DFT results

* orthorhombic Li2FeAlO4 (Pmn2_1, No. 31), S_O defect (site 2 of 3), substituted fraction x = 1/16: PBEsol+U net spin moment of the cell 20 μB, largest spin moment on one atom 4.090 μB
* tetragonal Hf2MoRu (P4/mmm, No. 123), B_i^{0} defect, 32-atom supercell, elemental reference states: r2SCAN defect formation energy 0.00 eV
* orthorhombic Cd2Zn2SSe3 (Amm2, No. 38), V_Zn^{0} defect (next to 4 Se), 32-atom supercell, elemental reference states: LDA (remark: doubtful: it includes the strain energy of another functional's geometry) defect formation energy 3.27 eV
* Ru2ZnAl3 (P4/mmm): PBEsol volume 13.6 Å³ per atom
* orthorhombic IrRh (Pmmn, No. 59): r2SCAN theoretical band gap 0.00 eV
* rhombohedral AuSn2Bi (R3m, No. 160): MACE-MPA-0 (machine-learned potential) energy of formation -0.05 eV per atom
* MgCu2In (P63/mmc): r2SCAN+SOC density of states within about 0.4 eV of the Fermi level 0.281 states/eV per atom
* orthorhombic ScGeSe3 (Cmc2_1, No. 36): r2SCAN+rVV10 lattice constant a 3.778 Å, lattice constant b 18.91 Å, lattice constant c 6.700 Å, density 4.918 g/cm³, mean distance to the nearest neighbour 2.564 Å, mean spacing of the layers 9.458 Å
* tetragonal ordered Hf0.5Zr0.5Ga (I-4m2, No. 119): optB88-vdW density of states within about 0.2 eV of the Fermi level 0.528 states/eV per atom
* rhombohedral LaH2Cl (R-3m, No. 166): HSE06+D3 theoretical smallest direct gap 3.538 eV
* InGa2AlP4 (P3m1), Tl substituting for In, 1 in 4: HSE06 theoretical widest gap near the Fermi level 1.732 eV, theoretical gap between filled and empty levels 1.732 eV
* orthorhombic MgTa2S4 (Pnnm, No. 58): SOGGA bulk modulus 99 GPa
* rhombohedral Y8PTe4Se3 (R-3m, No. 166), Te_Y^{0} defect (next to 3 Se and 3 Te), 32-atom supercell, elemental reference states: PET-MAD-S 1.6 (machine-learned potential) defect formation energy 2.00 eV
* tetragonal Mg2Au9Zn (P4/mmm, No. 123), V_Au^{0} defect (site 1 of 4), 24-atom supercell, elemental reference states: HSE06 (remark: doubtful: it includes the strain energy of another functional's geometry) defect formation energy 0.39 eV
* tetragonal SrCuSF (P4/nmm, No. 129), Se_F defect, substituted fraction x = 1/8: r2SCAN lattice constant a 4.028 Å, lattice constant c 8.816 Å, mean distance from the doped site to its 4 nearest neighbours 2.728 Å, change in volume per atom 6.641 %
* cubic TiNbCo6 (Fm-3m, No. 225): r2SCAN+SOC density of states within about 0.4 eV of the Fermi level 0.969 states/eV per atom
* rhombohedral Fe6Co (11-20) surface (R-3, No. 148), 10.5 Å slab: r2SCAN work function 4.29 eV
* monoclinic Fe4Ir3Ni (C2/m, No. 12): r2SCAN (remark: not the ground state) density of states within about 0.4 eV of the Fermi level 1.060 states/eV per atom, spin polarisation near the Fermi level -2.73 %, largest spin moment on one atom 2.837 μB
* orthorhombic MgCd2STe2 (010) surface (Imm2, No. 44), 19.9 Å slab: TM ionization potential 5.52 eV
* Mg14CuAl (P-6m2), neutral Mg vacancy (next to 2 Cu and 10 Mg), 48-atom cell, from the pure elements: PET-OMat-S (machine-learned potential) defect formation energy 0.69 eV
* Zn2Cr3GaSe8 (R-3m), neutral Zn vacancy, 28-atom cell, from the pure elements: TM (remark: not the ground state; doubtful: it includes the strain energy of another functional's geometry) defect formation energy 1.92 eV
* orthorhombic K4AgAu3C8 (Fmmm, No. 69): SevenNet-0 (machine-learned potential) energy of formation 0.17 eV per atom
* monoclinic K2Li2RhO4 (C2/m, No. 12): HSE06 energy of formation -1.39 eV per atom
* Na4TlI5 (Immm): HISS+SOC theoretical smallest direct gap 3.535 eV
* WMo2S4Te2 (Cm), sheet, 1 layer: rVV10 energy of formation -0.57 eV per atom
* WMo2Ge6 (Immm), (010) surface, 16.4 Å film: r2SCAN+SOC work function 4.52 eV
* wurtz-stannite MgCu2SiS4, Mo_Si defect, substituted fraction x = 1/4: vdW-DF-cx theoretical widest gap near the Fermi level 0.566 eV, theoretical gap between filled and empty levels 0.566 eV [lab value: undoped MgCu2SiS4 (Pmn21): band gap = 3.2 eV (powder, UV/Vis/NIR diffuse reflectance)]
* monoclinic Sc2TeSeCl2 (C2/c, No. 15): CAM-B3LYP theoretical band gap 4.46 eV
* TaRu2In (P4/mmm), (110) surface, 9.0 Å film: HSE06 theoretical band gap 0.00 eV
* L12-ordered CrPt3, Au_Pt defect, substituted fraction x = 1/24: HSE06 density of states within about 0.4 eV of the Fermi level 0.688 states/eV per atom, spin polarisation near the Fermi level 22.87 %, net spin moment of the cell 27.04 μB, largest spin moment on one atom 3.447 μB
* post-perovskite calcium iridate, Cl_O defect (4-fold site), substituted fraction x = 1/18: r2SCAN lattice constant a 3.193 Å, lattice constant b 9.885 Å, lattice constant c 7.441 Å, mean distance from the doped site to its 2 nearest neighbours 2.224 Å, change in volume per atom 4.307 %
* orthorhombic ordered Ge0.75Si0.25 (Pmmn, No. 59), V_Ge^{0} defect (next to 3 Ge and 1 Si), 32-atom host supercell, Si-rich regime: HSE06 (remark: doubtful: it includes the strain energy of another functional's geometry) defect formation energy 3.71 eV